- tetragonal Cu1 Fe1 Ir6 [P4/mmm, #123], uniaxially strained by -2.4% along [110]: SOGGA density of states within about 0.2 eV of the Fermi level 1.195 states/eV per atom, largest spin moment on one atom 0.000 μB
- tetragonal Ag1 Pd2 Sr2 [P4/mbm, #127]: r²SCAN volume 24.7 Å³ per atom
- tetragonal Pb6 Pt1 Sr1 [P4/mmm, #123]: r²SCAN density 9.951 g/cm³, mean distance to the nearest neighbour 3.111 Å, lattice constant a 4.858 Å, lattice constant c 10.79 Å, mean distance from the Pb site to its first shell of neighbours 3.262 Å
- triclinic C14H4S12 [P-1, #2], (010) biaxial strain, ε∥ = +2.4%, ε⊥ = 0: rVV10 electron effective mass 2.84 electron masses
- AgAlSe2 [P42/m]: OFR2 volume 28.4 Å³ per atom; vs measured: AgAlSe2 (I-42d): volume = 23.83 Å³/atom (diffraction)
- Lu2SbBi [R-3m]: SOGGA density of states within about 0.2 eV of the Fermi level 0.163 states/eV per atom, mean Fermi velocity 7.824 10⁵ m/s
- triclinic Au1 K1 O8 Se2 [P-1, #2], constrained to the KAuS2O8 lattice: PBE0 calculated smallest direct gap 4.616 eV, median energy of the optical transitions 10.21 eV
- monoclinic Na2 Sb1 Sc1 Se4 [P2/m, #10]: WC calculated smallest direct gap 1.260 eV
- triclinic K2 S1 Se3 Sr1 Zn2 [P-1, #2]: r²SCANh (remark: doubtful: it includes the strain energy of another functional's geometry) energy relative to the Cm order -10.59 meV/atom
- rhombohedral Bi2 Cd1 K2 Rb2 [R-3m, #166], ε_biax = -1% in the (10-10) plane: r²SCAN (remark: doubtful) hole mass (harmonic mean over directions) 1.243 m_e
- CdCr2VO6 [R3]: HSE magnetic moment 0.70 μB per atom
- cubic Ba1 Ca1 Nb1 O6 Ta1 [F-43m, #216], uniaxially strained by +1% along [001]: r²SCAN volume 13.4 Å³ per atom
- SnSi7C8 [R3m], +1% biaxial strain in the (0001) plane: r²SCAN hole mass (harmonic mean over directions) 0.610 m_e, energy relative to the unstrained cell 3.664 meV/atom, mean in-plane stress, positive in tension 5.350 GPa
- monoclinic Al3 S4 [C2/m, #12], constrained to the Sc3S4 lattice: r²SCAN mean distance to the nearest neighbour 2.428 Å, mean distance from the Al site to its 6 nearest neighbours 2.559 Å
- orthorhombic O4 Se1 Te1 [Ima2, #46], ε_biax = -4.5% in the (100) plane: GGA-PBEsol calculated smallest direct gap 2.591 eV
- tetragonal Ag1 Cr1 K1 O4 [I-4, #82]: GGA-PBEsol (remark: doubtful) hole mass (harmonic mean over directions) 7.290 m_e
- CrMn2Cu [Fm-3m]: PET-OMat-S (machine-learned potential) volume 12.3 Å³ per atom
- cubic Ni3 Pd1 S4 [P-43m, #215]: PET-OMat-S (machine-learned potential) longitudinal speed of sound in a polycrystal 3.970 km/s, transverse speed of sound in a polycrystal 2.145 km/s, elastic Debye temperature 279.1 K
- orthorhombic Au1 Ni2 Pt2 Sc1 [Imm2, #44], ε_biax = +0.8% in the (001) plane: r²SCAN calculated band gap 0.00 eV
- monoclinic Co1 Ge4 Nb4 Pt3 [Pm, #6]: r²SCAN volume 15.5 Å³ per atom
- rutile SnO2 [P42/mnm], +0.8% uniaxial strain along [110]: HISS calculated smallest direct gap 4.336 eV, energy relative to the unstrained cell 0.867 meV/atom, uniaxial stress, positive in tension 3.161 GPa; vs measured: unstrained SnO2 (tetragonal, P42/mnm): band gap = 3.6 eV
- hexagonal Pt5 Ta1 [P-62m, #189]: PET-OMat-S (machine-learned potential) volume 15.8 Å³ per atom
- trigonal Nb1 Pt2 Se5 Te1 [P3m1, #156]: HSE density of states within about 0.2 eV of the Fermi level 0.273 states/eV per atom
- tetragonal Co1 Fe5 Rh2 [P4/mmm, #123]: vdW-DF2 (remark: doubtful: it includes the strain energy of another functional's geometry) energy relative to the I4/mmm order -6.672 meV/atom
- tetragonal Ir1 Pd2 [I4/mmm, #139]: mBEEF density of states within about 0.2 eV of the Fermi level 1.559 states/eV per atom, mean Fermi velocity 3.519 10⁵ m/s
- alpha-TiAu, ε_biax = -1% in the (001) plane: LDA+SOC density of states within about 0.2 eV of the Fermi level 0.527 states/eV per atom, mean Fermi velocity 3.925 10⁵ m/s
- hexagonal uranium antimonide (USb) [P63/mmc, #194], starting prototype: wurtzite: GGA-PBEsol magnetic moment 1.46 μB per atom
- rhombohedral tantalum(IV) sulfide (TaS2) [R-3m, #166], uniaxially strained by +1% along [0001]: rev-vdW-DF2 density of states within about 0.2 eV of the Fermi level 0.501 states/eV per atom, energy relative to the unstrained cell 0.207 meV/atom, uniaxial stress, positive in tension 0.478 GPa
- Al2TeO6 [P-31m]: HSE calculated smallest direct gap 3.760 eV, hole mass (harmonic mean over directions) 0.978 m_e
- orthorhombic calcium scandate (CaSc2O4) [Pnma, #62], uniaxially strained by +4.5% along [010]: r²SCAN longest distance from Ca to its first shell of neighbours 2.645 Å, mean transverse strain -1.126 %
- orthorhombic Hg4 S1 Se2 Te1 [Pmm2, #25], under an applied pressure of 2 GPa: GGA-PBEsol volume 28.3 Å³ per atom
- K2NiF4-type calcium orthogermanate: DFT-LDA electron effective mass 0.46 electron masses